compound; space group; case; theory; volume [Å³/atom]; experiment
Pt3SrSi2; P6/mmm; -; r2SCAN; 17.7; -
Al2YN3; Imm2; -; HSEsol; 12.3; -
AlGa2InSb4; C2/m; -; PBEsol; 24.3; -
KGeO6I; P312; +1.2% strain applied along the [1-100] axis; optB86b-vdW; 14.9; -
ZnNaCl3; Cmc21; -; HSE06+D3(BJ); 23.9; -
fcc elemental silver; -; -; LDA; 16.0; volume 17.05 Å³/atom (293 K, diffraction)
AlInN2; R3m; (10-10) biaxial strain, ε = -0.8%; r2SCAN; 12.8; -
CoNbSi; F-43m; -; PET-OMat-S (machine-learned potential); 15.0; -
In4NSbPAs; Cm; +0.75% strain applied along the [010] axis; r2SCAN; 25.4; -
wurtzite gallium(III) arsenide; -; (11-20) biaxial strain, ε = +1.5%; PET-OMAD-S+D3(BJ) (machine-learned potential); 22.5; unstrained GaAs (F-43m): volume 22.59 Å³/atom (diffraction)
MoTiGe4; C2/m; -; HSE06; 15.3; -
Ag2HgI4 (silver tetraiodomercurate(II)); P-42m; -; r²SCAN+D3(BJ)-ATM; 37.3; volume 36.41 Å³/atom (diffraction)
Mg2CoO3; P-3m1; -; r2SCAN; 9.4; -
Ti2GeN; R-3m; -; r²SCAN+D3(BJ)-ATM; 12.8; -
CdZnHgMgTe4; Cm; (010) biaxial strain, ε = -1%; PBEsol; 32.1; -
VLa2AsO8; I-4m2; -; PET-OMAD-S (machine-learned potential); 15.4; -
Hg3CdSTe3; Amm2; (001) biaxial strain, ε = +1.6%; PET-OMAD-S (machine-learned potential); 32.2; -
Al2S3 (aluminium sulphide); Cc; -; AM05; 21.8; -
W4Nb2Ta2B3C; Cm; -; PBEsol; 13.4; -
B1 indium(III) nitride; -; -; HISS; 12.2; InN (P63mc): volume 15.39 Å³/atom (diffraction)
ZrAu4Ag; C2/m; -; PBEsol; 17.6; -
YAu3B2; P6/mmm; -; r²SCAN+SOC; 15.4; -
Fr4ZnAs2; R-3m; -; PET-MAD-S 1.6+D3(BJ) (machine-learned potential); 44.9; -
Ga5N3As2; R3m; at 7.5 GPa; r2SCAN; 14.6; -